Simulation summary

Within Stillinger-Weber (force field), the cadmium mercury sulfide Cd5HgS6 (P3m1, no. 156) is found to have a lowest ω_opt(Γ) (< 0 if imaginary) of 39.01 1/cm. rhombohedral Ni3Se2 (R32) (-1.5% biaxial strain in the (0001) plane) was studied in CHGNet 0.3.0 (machine-learned potential), where its lowest ω_opt(Γ) (< 0 if imaginary) equals 97.52 1/cm. Within SevenNet-0 (machine-learned potential), Ga3PAs2 (P3m1, no. 156) is found to have a lowest ω_opt(Γ) (< 0 if imaginary) of 58.55 1/cm. Within PET-OMat-S (machine-learned potential), a sheet of Pb2SSe (+2% uniaxial strain in its plane, at right angles to a shortest lattice vector) is found to have a lowest ω_opt(Γ) (< 0 if imaginary) of 37.79 1/cm. Within PBE, Sn2SiGeO8 (Immm) is found to have a lowest ω_opt(Γ) (< 0 if imaginary) of 99.17 1/cm. Within PET-OMat-S (machine-learned potential), Sn3Ge2Pb (P3m1, no. 156) is found to have a lowest ω_opt(Γ) (< 0 if imaginary) of 22.25 1/cm. MgHfSi2O7 (C2, no. 5) was studied in PBE, where its lowest ω_opt(Γ) (< 0 if imaginary) equals 84.70 1/cm. Mn2AlP (P21) was studied in PET-OMat-S (machine-learned potential), where its lowest ω_opt(Γ) (< 0 if imaginary) equals 162.5 1/cm. Within CHGNet 0.3.0+D3(BJ) (machine-learned potential), Al4P2AsSb (Pmm2, no. 25) is found to have a lowest ω_opt(Γ) (< 0 if imaginary) of 30.19 1/cm. Within optB88-vdW, rock-salt AgF (Fm-3m, no. 225) (ε = +2.4% along [001], all other strain components zero) (remark: doubtful) is found to have a lowest ω_opt(Γ) (< 0 if imaginary) of 132.5 1/cm. Within PBE, the Zr-Sn compound Zr3Sn (Fm-3m, no. 225) (lattice parameters set to Ti3Sn values) is found to have a lowest ω_opt(Γ) (< 0 if imaginary) of 164.3 1/cm. Within PBE, CuPt-ordered InGaSb2 (R3m) (-1.5% biaxial strain in the (0001) plane) is found to have a lowest ω_opt(Γ) (< 0 if imaginary) of 33.68 1/cm. the cadmium zinc telluride CdZnTe2 (R3m, no. 160) (lattice parameters set to HgZnTe2 values) was studied in PET-OMAD-S (machine-learned potential), where its lowest ω_opt(Γ) (< 0 if imaginary) equals 37.10 1/cm. Cs2CuInBr6 (P4/mmm) was studied in SevenNet-l3i5 (machine-learned potential), where its lowest ω_opt(Γ) (< 0 if imaginary) equals -91.22 1/cm. Hg2SSe (R3m) (on the lattice of Cd2SSe) was studied in PET-OMat-S (machine-learned potential), where its lowest ω_opt(Γ) (< 0 if imaginary) equals 23.53 1/cm. In experiments on unstrained Na2MoO4 (Fd-3m), the refractive index is 1.714 (powder, at 589 nm, grain immersion). Within PBEsol, α-Na2MoO4 (-1% isotropic strain within the (001) plane) is found to have a lowest ω_opt(Γ) (< 0 if imaginary) of 113.1 1/cm, a relative permittivity εr (electronic contribution, averaged over directions) of 2.958, a n_avg (long-wavelength limit, mean over directions) of 1.720 and a birefringence (ne − no) of 0.007. Within r2SCAN, TaRuCoAl (P4mm) (+1.5% biaxial strain in the (001) plane) is found to have a lowest ω_opt(Γ) (< 0 if imaginary) of 135.7 1/cm. Within PBE, ReO3-type WO3 (ε = +3% along [111], all other strain components zero) is found to have a lowest ω_opt(Γ) (< 0 if imaginary) of -339.9 1/cm. In experiments on unstrained ZrS2 (CdI2 type, P-3m1), the electronic permittivity is 9.23 (in the basal plane, 298 K, infrared reflectance). Within PBE+D3(BJ), the zirconium sulfide ZrS2 (P-3m1, no. 164) (-1.5% isotropic strain within the (0001) plane) is found to have a lowest ω_opt(Γ) (< 0 if imaginary) of 158.1 1/cm and a relative permittivity εr (electronic contribution, averaged over directions) of 10.79. Within SevenNet-l3i5+D3(BJ) (machine-learned potential), SnZnO2 (P4mm) is found to have a lowest ω_opt(Γ) (< 0 if imaginary) of -147.5 1/cm. Al7As6Sb (R3m) was studied in PET-OMAD-S (machine-learned potential), where its lowest ω_opt(Γ) (< 0 if imaginary) equals 35.31 1/cm. the scandium indium oxide ScInO3 (R-3, no. 148) was studied in MACE-MPA-0 (machine-learned potential), where its lowest ω_opt(Γ) (< 0 if imaginary) equals 116.2 1/cm. the indium gallium aluminum phosphide InGaAlP3 (Cm, no. 8) was studied in PBEsol, where its lowest ω_opt(Γ) (< 0 if imaginary) equals 79.26 1/cm, its relative permittivity εr (electronic contribution, averaged over directions) equals 9.947 and its n_avg (long-wavelength limit, mean over directions) equals 3.154. Within PBE, the Ti-Ga-Al compound Ti2GaAl (Cmmm, no. 65) is found to have a lowest ω_opt(Γ) (< 0 if imaginary) of 123.5 1/cm.